r2SCAN+rVV10 gives SbS in P6_3/mmc, hexagonal a volume of 22 Å³ per atom.

PET-OMAD-S (machine-learned potential) predicts that ordered Hg0.25Zn0.75S in Amm2, orthorhombic (ordered Imm2 structure) has a volume of 21 Å³ per atom.

r2SCAN gives InGaAlSb3 in Cm, monoclinic a hole mass (harmonic mean over directions) of 0.107 m_e.

LDA predicts that indium monoantimonide (InSb) in Pmna, orthorhombic (-3% strain applied along the [001] axis) has a density of states within about 0.4 eV of the Fermi level of 0.511 states/eV per atom.

optB86b-vdW gives an atomically thin sheet of WPtSe2Te2 (remark: doubtful) a work function of 4.8 eV.

LDA gives CrBiS2 in R-3m, rhombohedral a density of states within about 0.4 eV of the Fermi level of 0.259 states/eV per atom and a largest spin moment on one atom of 3.143 μB.

HISS predicts that B2 PdAl in Pm-3m, cubic (+1% strain applied along the [111] axis) has a calculated band gap of 0.0 eV.

r2SCAN gives Ag3PSe4 in Pmn2_1, orthorhombic (biaxially strained by +3% in the (001) plane) a longest distance from Se to its first shell of neighbours of 2.253 Å and a strain normal to the (001) plane of -2.568 %.

HISS gives mercury chromite (HgCr2O4) in I4_1/amd, tetragonal (-3% biaxial (100) strain at constant perpendicular cell length) a calculated band gap of 3.9 eV.

r2SCAN predicts that Ni3PtCu3 in R3m, rhombohedral has a density of states within about 0.2 eV of the Fermi level of 0.847 states/eV per atom, a spin polarisation near the Fermi level of -59.20 % and a largest spin moment on one atom of 0.793 μB.

PBEsol gives nickel titanium trioxide (NiTiO3) in R32, rhombohedral (remark: not the ground state) a magnetic moment of 0.4 μB per atom. Measurements on NiTiO3 (R-3) find a saturation moment per atom of 0.446 μB (in a saturating field, 1.5 K, pulsed-field magnetisation).

LDA predicts that UAu2 in Cmmm (+2% biaxial strain in the (001) plane) (remark: doubtful: the result may have an error that comes from the set-up or the analysis) has a largest spin moment on one atom of 2.081 μB. In experiments on unstrained UAu2 (P6/mmm), the ordered moment is 1 μB (for U, 2 K, magnetometry and neutron diffraction).

PET-OMAD-S (machine-learned potential) gives HgGeTe in Pmn21 (remark: without LO-TO splitting) a highest zone-center phonon of 159 cm⁻¹.

HSE06 predicts that Ba2In2O5 in Ima2 (+1% uniaxial strain along [010]) has a calculated smallest direct gap of 2.203 eV. Experimentally, Ba2In2O5 (Ima2) has an optical gap of 2.94 eV (at an unstated temperature, by diffuse reflectance spectroscopy, on a polycrystal).

r2SCAN predicts that YZr2Co4Zn in R-3m has a formation energy of -0.2 eV per atom.

r2SCAN predicts that TaNi in Pmma, orthorhombic has a density of states within about 0.4 eV of the Fermi level of 0.843 states/eV per atom.

PBEsol gives ditungsten nitride (W2N) in P-31m, trigonal a bulk modulus of 359 GPa.

PBEsol predicts that Zr2SiC in P63/mmc has a volume of 16 Å³ per atom.

HSEsol+SOC predicts that CaAg6Ge2 in P4/mmm has a calculated band gap of 0.0 eV.

PBEsol predicts that GdNbSe4 in C2/c, monoclinic has a formation energy of -1.1 eV per atom.

LDA gives Ta2Se in P4/nmm, tetragonal (-3% biaxial (001) strain at constant perpendicular cell length) a calculated band gap of 0.0 eV. When unstrained Ta2Se (P4/nmm) is measured, the band gap is 0 eV (a metal, no gap).

PBEsol gives SrTiH4 in R-3m (at 2 GPa) (remark: without LO-TO splitting) a highest zone-center phonon of 1570 cm⁻¹.

PBEsol gives K2TeCl4Br2 in I4/mmm, tetragonal (remark: without LO-TO splitting) a highest zone-center phonon of 276 cm⁻¹.

r2SCAN+SOC gives KHgTlCl6 in P312, trigonal an electron effective mass of 0.79 electron masses.